First-principles data

Calculations on GaS (gallium(II) sulfide) (P6̄m2, hexagonal) (biaxially strained by -1.5% in the (0001) plane) with PBE0 yield a calculated electronic band gap of 3.2 eV. As measured, unstrained GaS (beta polytype, hexagonal, P63/mmc) has a band gap of 2.53 eV (300 K, photomodulated reflectance).
With LDA, we obtain for BiSbTe₃ (R3m, rhombohedral) (remark: doubtful: the gap is so narrow that the bands may be crossed or inverted) a calculated electronic band gap of 0.0 eV.